HSE06@PBE gives BaPbHf2O6 (space group Amm2) a calculated bandgap of 5.1 eV.
r²SCAN+rVV10 predicts that Sn2S2SeTe (space group P3m1) (+1% biaxial strain in the (0001) plane) has an electronic density of states near the Fermi level (within about 0.2 eV) of 0.214 states/eV per atom.
PET-OMat-S (machine-learned potential) predicts that YCo5 (space group P6/mmm) (+2.25% biaxial strain in the (0001) plane) has a mean atomic volume of 14 Å3/atom. In experiments on unstrained YCo5 (P6/mmm), the volume is 14.06 Å³/atom (diffraction).
optB86b-vdW gives fluorite-type AuGa2 a mean atomic volume of 19 Å3/atom. Measurements on it find a volume of 18.57 Å³/atom (diffraction).